At the GGA-PBEsol level, MgCo5 [P-62m] (on the lattice of MgRh5) (remark: doubtful: a control may not isolate what it is meant to, or may not be quite as described; without LO-TO splitting) shows a highest zone-center phonon of 321 cm-1.
According to WC, AlNbC [P4/nmm, No. 129] has a computed band gap of 0.00 eV.
According to BEEF-vdW, V2Pd8NiRu [C2/m] has a density of states within about 0.4 eV of the Fermi level of 1.131 states/eV per atom.
According to GGA-PBEsol, ScPdAs [F-43m] has an elastic constant C44 of 60.53 GPa, a Poisson's ratio (Hill average) of 0.339, a longitudinal speed of sound in a polycrystal of 5.146 km/s, a transverse speed of sound in a polycrystal of 2.542 km/s and an elastic Debye temperature of 321.1 K.
According to r²SCAN+rVV10+SOC, NbW3 [Pmm2, No. 25] (remark: doubtful) has a density of states within about 0.2 eV of the Fermi level of 0.683 states/eV per atom.
According to PET-OMat-S (machine-learned potential), In4P2AsSb [P3m1, No. 156] (remark: without LO-TO splitting) has a highest zone-center phonon of 294 cm-1.
According to DFT-LDA, CdPbF6 [R-3] (+3% biaxial strain in the (0001) plane) has a lowest optical phonon at the zone centre (negative if imaginary) of 67.29 cm⁻¹.
At the r²SCAN level, CdAgLaAs2 [P3m1, No. 156] shows a volume of 24.3 Å³/atom.
According to GGA-PBEsol, BeZn4SeTe4 [Imm2] (+0.5% biaxial strain in the (100) plane) has a static dielectric constant of 10.9.
According to HISS, CsCl3 [R-3m, No. 166] (on the lattice of CsBr3) has a computed band gap of 4.77 eV.
As measured, unstrained Li2Ga (Cmcm) has a volume of 15.83 Å³/atom (diffraction). According to PET-MAD-S 1.6 (machine-learned potential), Li2Ga [Cmcm] (-2% uniaxial strain along [010]) has a volume of 15.2 Å³/atom.
According to SG4, CsHTe [P2_1/m, No. 11] (remark: doubtful) has an electron effective mass of 0.69 m_e.